Computed values

Compound; Space group; System; Theory; Remark; Result; experiment
TlAgCd2Se2S2; #42; (112) surface plane; r2SCAN; -; surface formation energy 0.38 J/m2; -
TlBa2TaNb2O10; #63; -; r2SCAN; -; "shear modulus 33 GPa; Young's modulus (Y) 88 GPa"; -
calcite-type strontium carbonate; #167; -; r2SCAN; -; heat of formation -2.41 eV atom⁻¹; SrCO3 (Pnma): formation enthalpy -1235 kJ/mol
PdCuSb2; P-3m1; (10-11) surface; r2SCAN; -; vacuum work function 4.52 eV; -
CaCu6O8; #12; -; r2SCAN+U+rVV10; -; "shear modulus 40 GPa; Young's modulus (Y) 106 GPa"; -
lithium hafnium chloride (Li2HfCl6); #162; (0001) surface plane; HSE06, with the vacuum from r2SCAN+rVV10; -; depth of the HSE06 conduction band edge below the vacuum level at the most stable surface 4.02 eV; -
Fe6CoGe; #166; -; r2SCAN; -; heat of formation -0.08 eV atom⁻¹; -
CsCu3Co4Ge2O12; P321; no spin; r2SCAN+U; -; heat of formation -1.40 eV atom⁻¹; -
YPd; Cmcm; (111) surface; r2SCAN; -; vacuum work function 3.35 eV; -
Sc4ZrN5; #139; -; PBEsol; -; heat of formation -2.08 eV atom⁻¹; -
alpha-sodium ferrite; -; -; r2SCAN+U; -; total magnetic moment per atom 0.00 μB per atom; saturation moment per atom 1.25 μB (in a saturating field, pulsed-field magnetization to 25 T)
Ni3InSbS2; #166; -; r2SCAN; -; total magnetic moment per atom 0.00 μB per atom; -
Li3Rh4AgCd4Sn4; P-42m; (101) surface; r2SCAN; on the LiRh3Cd2Sn2 side of (101), next to Rh; E_FS(H2 dissociation, adjacent fragments, r²SCAN) -0.47 eV; -
InAlS2; #15; -; r2SCAN; -; average volume per atom 25.4 A^3/atom; -
CdBeTe2; Pna21; carriers: holes; HSE06 with spin-orbit coupling where it matters, at 300 K; -; HSE06 density-of-states hole mass m_dh 0.47 m₀; -
Mn5FeCr6N12; #8; -; r2SCAN; -; total magnetic moment per atom 0.00 μB per atom; -
Sr2HfSe4; #55; (001) surface plane; r2SCAN+rVV10; -; surface formation energy 0.65 J/m2; -
perovskite lanthanum tungsten nitride; -; -; HSE06; -; "computed minimum direct energy gap 2.31 eV; computed energy gap including spin-orbit interaction 1.99 eV; theoretical density 9.44 g/cm³; formation energy with respect to competing phases -56 meV/atom"; smallest direct gap 2.2 eV (powder), band gap 1.2 eV (powder)
PdTe5; #10; -; r2SCAN+rVV10; -; average volume per atom 28.6 A^3/atom; -
CsScTe2; R-3m; -; HSE06; -; total magnetic moment per atom 0.00 μB per atom; -
Li2Cd2S3; #166; -; r2SCAN+rVV10; -; "theoretical density 4.44 g/cm³; formation energy with respect to competing phases 33 meV/atom; cohesive energy of the solid 3.23 eV atom⁻¹"; -
alpha-As2Te3; C2/m; -; r2SCAN+rVV10; -; heat of formation -0.01 eV atom⁻¹; formation enthalpy -37.7 kJ/mol (monoclinic, 298.15 K)
KBa2Y(CN2)4; #89; -; r2SCAN; -; K_0 69 GPa; -
hollandite titanium dioxide; -; -; r2SCAN; -; K_0 110 GPa; TiO2 (rutile, P42/mnm): bulk modulus 211.5 GPa (adiabatic)